| formula | space group | case | functional | volume [Å³/atom] | measured |
|---|---|---|---|---|---|
| H4K2Mg | I4/mmm | +2.4% (001) biaxial strain | PBE+D3(BJ) | 15.9 | unstrained H4K2Mg (I4/mmm): volume = 15.82 Å³/atom (diffraction) |
| InLaO4Sr | I4mm | - | DFT (PBEsol) | 15.1 | - |
| Pt3Au | Pm-3m | - | DFT (PBEsol) | 15.5 | - |
| AlGaNP | Pmm2 | +2% (001) biaxial strain | DFT (PBEsol) | 15.3 | - |
| CdI2-type hafnium disulfide | - | +0.8% (0001) biaxial strain | PBE+D3(BJ) | 21.8 | - |
| BaCaZr2O6 | I-42m | - | DFT (PBEsol) | 13.8 | - |
| Ba3NbO7Rh | I4mm | - | DFT (PBEsol) | 14.7 | - |
| Al5In3N2P2Sb4 | Cm | - | DFT (PBEsol) | 22.6 | - |